According to r²SCAN, stannite ZnAg2SiSe4 has a volume of 24.1 A^3/atom.
At the rev-vdW-DF2 level, Mo6ZrO20 (#12) shows a volume of 14.5 A^3/atom.
At the r²SCAN level, TaZr2ScO8 (#2) shows a volume of 10.9 A^3/atom.
At the r²SCAN level, AuCuZr2Hf2 (#123) shows a volume of 19.9 A^3/atom.
According to r²SCAN, Rb3C6F2 (P-3m1) has a volume of 16.8 A^3/atom.
At the r²SCAN level, Os2Re2BaB4 (#81) shows a volume of 13.4 A^3/atom.
At the r²SCAN level, Sc2SCl2 (#164) shows a volume of 21.5 A^3/atom.
According to r²SCAN, AlGe2AsO8 (#71) has a volume of 9.1 A^3/atom.
According to r2SCANh, Cs2CdBeAu2Te4 (C222) has a volume of 35.6 A^3/atom.
At the HSEsol level, SrSbO3 (R-3) shows a volume of 14.0 A^3/atom.
At the r²SCAN level, TaW2 (P42/mmc) shows a volume of 16.8 A^3/atom.
According to vdW-DF3-opt2, Ta2CBi2S2 (R-3m) has a volume of 20.2 A^3/atom.
At the r²SCAN level, NbTaLi2O4 (#51) shows a volume of 9.5 A^3/atom.
At the r²SCAN level, Os4PrSi2 (#65) shows a volume of 16.2 A^3/atom.
At the r²SCAN level, Ir3Si4 (#62) shows a volume of 14.5 A^3/atom.
At the optB86b-vdW level, AgI-IV shows a volume of 30.9 A^3/atom. Measurements on AgI (P6mm) find a volume of 34.45 Å³/atom (diffraction).
At the r2SCAN+U level, MnMgRb2F6 (#225) shows a volume of 14.3 A^3/atom.
At the r2SCAN+U level, Pb4Bi3Fe2Cr3O16 (Cm) shows a volume of 14.8 A^3/atom.
At the r²SCAN level, M'-YTaO4 (P2/c) shows a volume of 12.3 A^3/atom. In experiments on YTaO4 (P2/c), the volume is 12.21 Å³/atom (diffraction).
According to r2SCAN+rVV10, As2TeO8 (#76) has a volume of 11.9 A^3/atom.
At the r²SCAN level, V6IrSi (Pm-3) shows a volume of 13.1 A^3/atom.
According to r2SCAN+rVV10, BaAs (#189) has a volume of 35.8 A^3/atom.
At the r2SCAN+rVV10 level, Al2Mn3Si4 (#139) shows a volume of 11.7 A^3/atom.
According to HSE, NbHfBa2O5N (#99) has a volume of 14.3 A^3/atom.
According to r²SCAN, In2Cd11Na (#72) has a volume of 24.3 A^3/atom.
At the SCAN level, Nb3ScO6 (#182) shows a volume of 12.0 A^3/atom.
According to r²SCAN, LuNdF6 (#150) has a volume of 12.0 A^3/atom.
According to r2SCAN+rVV10, Mo2W2Ga3Se11 (#5) has a volume of 22.6 A^3/atom.
At the r²SCAN level, Fe8K2CsTe8 (#71) shows a volume of 29.0 A^3/atom.
According to r2SCAN+rVV10, Ga4NiSr16Si27 (#187) has a volume of 22.6 A^3/atom.
According to r²SCAN, SnCo3Ge2 (#62) has a volume of 14.3 A^3/atom.
At the r²SCAN level, GaZn3Mo2 (#194) shows a volume of 13.9 A^3/atom.